Computed values

formula; symmetry; case; functional; V/N [A^3/atom]; measured
Bi3Ca3As2PS3; Cm, No. 8; -; PET-MAD-S 1.6 (machine-learned potential); 26; -
NbHf3C2Si2; P-3m1, No. 164; ordered, space group P-3m1, 17% unlike pairs; DFT-PBEsol; 15; -
Te2PtS6; C2/m, No. 12; uniaxial [010] strain of +0.75%; optPBE-vdW; 25; -
C4O2S4; P21/c; at 0.5 GPa; PET-OMat-S+D3(BJ) (machine-learned potential); 17; C4O2S4 (P21/c) at ambient pressure: volume = 17.27 Å³/atom (293 K, diffraction)
GeH3Cl; Cmc21, No. 36; -; PET-OMat-S+D3(BJ) (machine-learned potential); 16; -
Zn2PdCu3Ca; Fmm2, No. 42; (001) biaxial strain, ε = -0.8%; SevenNet-0 (machine-learned potential); 16; -
zinc-blende Si0.5Ge0.5; F-43m, No. 216; -; DFT-r2SCAN; 21; -
CuAlOTe; P4/nmm; -; BEEF-vdW; 16; -
Co7Hf2; C2/m, No. 12; -; MACE-MPA-0 (machine-learned potential); 13; -
ordered Ti0.5Zr0.5N; C2/m, No. 12; uniaxial [010] strain of +0.8%; PET-OMAD-S (machine-learned potential); 11; -
In2Al2PSb3; P-4m2; -; N12; 29; -
HgZnCd4Te6; P1, No. 1; -; DFT-HSE06; 34; -